DFT results

Calculations on Na2MoBr6 (R-3) (-4.5% uniaxial strain along [11-20], other dimensions held) with HISS yield a maximum spin magnetic moment on a single atom of 1.686 Bohr magnetons.

With r²SCAN+rVV10, we obtain for Ba2LaRuO6 (R-3) (+0.75% biaxial strain in the (0001) plane) (remark: not the ground state) a maximum spin magnetic moment on a single atom of 2.089 Bohr magnetons. Experimentally, unstrained Ba2LaRuO6 (P-1) has an ordered moment of 1.96 μB (powder, for Ru, neutron diffraction).

With N12-SX, we obtain for NbMoSeTe3 (P3m1) (-1.5% biaxial strain in the (0001) plane) a maximum spin magnetic moment on a single atom of 0.326 Bohr magnetons.

Calculations on CuCrSe2 (R3m) with HSE12 yield a maximum spin magnetic moment on a single atom of 3.166 Bohr magnetons.

With HSE06, we obtain for Na2CrOCl5 (Cm) a maximum spin magnetic moment on a single atom of 1.074 Bohr magnetons.

Calculations on Gd2CN2O2 (P-3m1) with DD-RSH-CAM yield a maximum spin magnetic moment on a single atom of 6.981 Bohr magnetons.

Calculations on Na3UO4 (I4/mmm) with r²SCAN+SOC yield a maximum spin magnetic moment on a single atom of 1.051 Bohr magnetons and a largest orbital moment magnitude on any atom of 0.478 Bohr magnetons.

With PBEsol, we obtain for half-Heusler GdPdSb a maximum spin magnetic moment on a single atom of 6.942 Bohr magnetons.

Calculations on CoWF6 (R-3) with r2SCAN yield a maximum spin magnetic moment on a single atom of 2.643 Bohr magnetons.

Calculations on Sr8CoIrAu2 (I4/mmm) with HSE06 (remark: doubtful) yield a maximum spin magnetic moment on a single atom of 2.127 Bohr magnetons.

Calculations on RbScMnCl6 (P312) with r2SCAN yield a maximum spin magnetic moment on a single atom of 4.569 Bohr magnetons.

With HSE06, we obtain for Sr2MnZnO2S2 (Cm) a maximum spin magnetic moment on a single atom of 4.051 Bohr magnetons.

With TASK, we obtain for CdNiC2O6 (R-3) (-1% biaxial strain in the (0001) plane) a maximum spin magnetic moment on a single atom of 1.731 Bohr magnetons.

Calculations on MnTe (Cmc21) with PBEsol+U yield a maximum spin magnetic moment on a single atom of 4.447 Bohr magnetons. When MnTe (NiAs type, P63/mmc) is measured, the ordered moment is 5 μB (for Mn).

Calculations on MnCr2Se4 (P-1) with PBEsol+SOC yield a maximum spin magnetic moment on a single atom of 3.828 Bohr magnetons and a largest orbital moment magnitude on any atom of 0.020 Bohr magnetons.

With r²SCAN+D3(BJ), we obtain for GeCu2O4 (C2/c) a maximum spin magnetic moment on a single atom of 0.686 Bohr magnetons. When GeCu2O4 (I41/amd) is measured, the ordered moment is 0.89 μB (for Cu, 2 K, neutron powder diffraction).

With PBE0, we obtain for RuAuF6 (R-3) (remark: not the ground state) a maximum spin magnetic moment on a single atom of 2.248 Bohr magnetons.

With WC, we obtain for Cs2MoF5 (P4/mmm) (remark: not the ground state) a maximum spin magnetic moment on a single atom of 1.898 Bohr magnetons.

With r²SCAN+rVV10, we obtain for MgMnC2O6 (R-3) (-0.5% (10-10) biaxial strain) a maximum spin magnetic moment on a single atom of 4.459 Bohr magnetons.

With r2SCAN, we obtain for La2Mn2O3S2 (I4/mmm) (remark: not the ground state) a maximum spin magnetic moment on a single atom of 4.200 Bohr magnetons.

With r2SCAN, we obtain for ReAgF6 (R-3) a maximum spin magnetic moment on a single atom of 1.125 Bohr magnetons.

With HSE06, we obtain for Pd4CuIn (P3m1) (remark: doubtful) a maximum spin magnetic moment on a single atom of 0.448 Bohr magnetons.

Calculations on ilmenite-type NiTiO3 (uniaxial strain ∥ [1-100]: +3%) with r²SCAN+rVV10 (remark: not the ground state) yield a maximum spin magnetic moment on a single atom of 1.654 Bohr magnetons, a strain energy per atom of 6.687 meV/atom and an axial stress under uniaxial loading (tensile positive) of 7.216 GPa. In the lab, unstrained NiTiO3 (ilmenite, R-3) shows an ordered moment of 2.25 μB (for Ni).

Calculations on CaCoF6 (R-3m) (on the lattice of BaCoF6) with HSE06 yield a maximum spin magnetic moment on a single atom of 3.615 Bohr magnetons.